Calculations on beta-cristobalite-type germania (space group #122) with DFT (PBE) (remark: doubtful) yield an orientationally averaged effective hole mass (harmonic average) of 5.682 m_0.
With DFT (PBEsol), we obtain for rocksalt calcium sulphide (-1% uniaxial strain parallel to [001]) an orientationally averaged effective hole mass (harmonic average) of 0.470 m_0, a polycrystalline shear modulus in the Voigt-Reuss-Hill approximation of 42.76 GPa, an E$_{Hill}$ of 104.8 GPa, a strain energy E$_s$ of 0.975 meV atom⁻¹ and a uniaxial normal stress (compression negative) of -1.410 GPa.
Calculations on GeC (space group R-3m) with r²SCAN+D3(BJ) yield an orientationally averaged effective hole mass (harmonic average) of 0.291 m_0.
With revPBE+D3(BJ), we obtain for cadmium telluride an orientationally averaged effective hole mass (harmonic average) of 0.170 m_0. Experiment gives it a hole mass of 0.72 mₑ (of the heavy hole).